DFT results

We ran r2SCAN+D3(BJ)-ATM on the m-ZrO2 (110) surface (3.6 Å film) and found that its computed bandgap energy is 4.26 eV. Experimentally, bulk ZrO2 (P21/c) has a band gap of 5.5 eV.
We ran GGA-PBEsol on Zn substituting for Ag (site 3 of 4) in Ag7Al in Pmmm (1 in 28) (remark: doubtful) and found that its substitutional energy is -0.09 eV.
We ran LDA on the Pb2Sn2S3Se (110) surface in P4mm (11.7 Å film) (remark: doubtful: it includes the strain energy of another functional's geometry) and found that its specific surface energy is 0.25 J/m^2.
We ran vdW-DF-C09 on a 2D sheet of Al2Te5 in C2/m (3 layers) and found that its ionization energy is 4.73 eV.
We ran HISS on a 2D sheet of HfVS2Se2 in C2/m (2 layers) and found that its computed bandgap energy is 0.00 eV.
When a neutral N vacancy (next to 3 Al and 1 In) in Sc3In2Al3N8 in P3m1 (48-atom cell) is calculated with r2SCAN+rVV10, the computed widest DOS gap near the Fermi level E_F is 1.539 eV and the computed ε(lowest unoccupied) − ε(highest occupied) is 0.000 eV.
When the La3Cr2N6 (101) surface in I4/mmm (7.5 Å film) is calculated with r²SCAN, the density of states within about 0.2 eV of the Fermi energy is 0.382 states/eV per atom and the DOS spin polarization near E_F is 95.48 %.
When a 2D sheet of Sc2Sb2STe5 is calculated with revTPSS (remark: doubtful), the electron affinity χ is 4.31 eV.
When a neutral Si-on-W antisite in NbWSiC3 in P3m1 (24-atom cell, from the pure elements) is calculated with HSE (remark: doubtful: it includes the strain energy of another functional's geometry), the formation energy is -1.05 eV.
We ran HSE on a Cd-on-Sn substitution (Cd_Sn) in Sn6SiO8 in I-4m2 (1 in 12) and found that its computed widest DOS gap near the Fermi level E_F is 1.361 eV and its computed ε(lowest unoccupied) − ε(highest occupied) is 1.361 eV.
We ran r²SCAN on a Na-on-Sr substitution (Na_Sr) in ordered Sr0.5Ca0.5Ga2 in F-43m (12.5% Na) (remark: doubtful: the k-mesh, or the interpolation on it, may be too coarse) and found that its cell length a is 7.986 Å and its relative variation of the volume per atom is -1.441 %.
We ran HSE on a neutral Al vacancy defect (v_Al) (site 2 of 4) in GaAl4P2As3 in Imm2 (30-atom cell) (remark: doubtful: the moment doesn't fit the electron count, so bands are partly filled on this k-mesh) and found that its computed widest DOS gap near the Fermi level E_F is 1.057 eV, its computed ε(lowest unoccupied) − ε(highest occupied) is 0.000 eV, its net spin magnetic moment per cell is 2 μ_B and its largest atomic spin magnetic moment is 0.305 μ_B.